Ni$_3$FeB$_2$ [Fmm2] (under uniaxial strain of +1% in the [010] direction) was studied in AM05 (remark: not the ground state), where its magnetic moment per atom equals 0.32 μB per atom.
Within LDA, SnAg$_2$Br$_6$ [Fm-3m] (remark: without LO-TO splitting) is found to have a top zone-centre optical mode of 243 cm-1.
Within SevenNet-0 (machine-learned potential), BiAuSe$_2$ [P3m1] (remark: doubtful: it relaxed to a cell whose proportions differ from the given one's by over 8%) is found to have a ΔH$_f$ of -0.19 eV atom⁻¹.
GeSc$_2$Se$_2$Te$_2$ [I-4m2] was studied in r2SCAN, where its unit cell dimension a equals 5.779 angstrom, its lattice parameter c equals 10.99 angstrom, its mass density equals 5.211 g/cm3 and its avg. NN distance r$_{NN}$ equals 2.780 angstrom.
Measurements on Mg0.25Zn0.75O (alloy, wurtzite, P63mc) find a band gap of 3.8 eV (film, 300 K, optical absorption). ordered Mg$_{0.25}$Zn$_{0.75}$O [P3m1] (-2% (0001) biaxial strain) was studied in GW (G0W0 from PBEsol), where its theoretical smallest direct gap equals 2.483 eV.
Al$_5$Ni [C2/m] (+3% (001) biaxial strain) was studied in r2SCAN, where its theoretical energy gap equals 0.00 eV.
Within LDA, double perovskite MoZnBa$_2$O$_6$ is found to have a theoretical energy gap of 2.19 eV.
TiMgO$_3$ [C2/m] was studied in mBJ, where its electron band mass equals 1.83 m_0.
Zn3S2Se [Imm2] (-2% biaxial strain in the (010) plane) was studied in Stillinger-Weber (force field), where its elastic strain energy equals 7.244 meV/atom and its average in-plane stress (σ$_{xx}$ + σ$_{yy}$)/2 (tensile > 0) equals -2.885 GPa.
Within PET-OMat-S (machine-learned potential), NbHfCN [P3m1] (remark: without LO-TO splitting) is found to have a top zone-centre optical mode of 642 cm-1.
InGaBSb3 [Cm] was studied in PBE+D3(BJ), where its mean density of states in a window of roughly ±0.4 eV centred on E$_F$ equals 0.114 states/eV per atom.
Ta$_2$MgLi$_2$O$_7$ [I4/mmm] was studied in SCAN, where its theoretical smallest direct gap equals 3.133 eV.